Simulation summary

## L12 Pd3Sn (Pm-3m), +3.6% biaxial strain in the (001) plane
GGA-PBEsol results
remark: without LO-TO splitting
top optical phonon: 204 cm-1

## monoclinic Rb2LiAgThO4 (Cm)
r²SCAN results
remark: without LO-TO splitting
top optical phonon: 611 cm-1

## CsYCdBr6 (P312)
vdW-DF3-opt2 results
remark: doubtful: it relaxed to a cell whose proportions differ from the given one's by over 8%; without LO-TO splitting
top optical phonon: 201 cm-1

## tetragonal BaScSiF (P4/nmm)
HSE results
remark: without LO-TO splitting
top optical phonon: 320 cm-1

## half-Heusler HfIrBi
DFT-LDA results
remark: without LO-TO splitting
top optical phonon: 163 cm-1

## MgZn2Te3 (C2221)
GGA-PBEsol results
remark: without LO-TO splitting
top optical phonon: 265 cm-1

## tetragonal Mg4RhAg (P4/mmm), at 3 GPa
PET-OMAD-S (machine-learned potential) results
remark: without LO-TO splitting
top optical phonon: 352 cm-1

## tetragonal SnSe2 (I4/mcm)
optB88-vdW results
remark: without LO-TO splitting
top optical phonon: 241 cm-1

## tetragonal YRu2GeAs (I4mm)
r²SCAN results
remark: without LO-TO splitting
top optical phonon: 290 cm-1

## cubic AlPd2Cu (Fm-3m)
r²SCAN results
remark: without LO-TO splitting
top optical phonon: 267 cm-1

## rhombohedral Nb2AuC (R-3m), +0.5% biaxial strain in the (10-10) plane
HSE results
remark: without LO-TO splitting
top optical phonon: 669 cm-1

## tetragonal Mg3GeSe4 (I-42m)
PET-OMAD-S (machine-learned potential) results
remark: without LO-TO splitting
top optical phonon: 270 cm-1

## Al4P2AsSb (I-42m)
GGA-PBEsol results
remark: without LO-TO splitting
top optical phonon: 398 cm-1

## tetragonal Ni3CuAl2 (P4/mmm)
MACE-MPA-0 (machine-learned potential) results
remark: without LO-TO splitting
top optical phonon: 319 cm-1

## orthorhombic Ge2Sn4SiC (Amm2), -0.8% uniaxial strain along [100]
GGA-PBEsol results
remark: without LO-TO splitting
top optical phonon: 493 cm-1

## hexagonal MgScRu (P-62m)
GGA-PBEsol results
remark: without LO-TO splitting
top optical phonon: 345 cm-1

## monoclinic TlNaTeBr4Cl2 (C2)
PET-OMAD-S+D3(BJ) (machine-learned potential) results
remark: doubtful: it relaxed to a cell whose proportions differ from the given one's by over 8%; without LO-TO splitting
top optical phonon: 243 cm-1

## tetragonal BaCrNiAs2 (I-4m2), at 4 GPa
GGA-PBEsol results
remark: without LO-TO splitting
top optical phonon: 321 cm-1

## monoclinic BaSr2CaTe4 (P2/m), -0.5% biaxial strain in the (100) plane
r²SCAN results
remark: without LO-TO splitting
top optical phonon: 167 cm-1

## tetragonal K3Au2I (P4/mmm)
GGA-PBEsol results
remark: without LO-TO splitting
top optical phonon: 140 cm-1

## 3R-CuInO2
GGA-PBEsol results
remark: without LO-TO splitting
top optical phonon: 656 cm-1
experiment: highest zone-centre phonon 678 cm⁻¹ (3-layer polytype, powder, Raman)

## trigonal Ti3SeO5 (P31m)
GFN1-xTB (tight binding) results
remark: doubtful: it relaxed to a cell whose proportions differ from the given one's by over 8%; without LO-TO splitting
top optical phonon: 529 cm-1

## orthorhombic RhGeO4 (Cmmm), +2% uniaxial strain along [010], other dimensions held
MACE-MPA-0 (machine-learned potential) results
remark: without LO-TO splitting
top optical phonon: 645 cm-1

## BaEu4Ca (P4/mmm)
r²SCAN results
remark: without LO-TO splitting
top optical phonon: 113 cm-1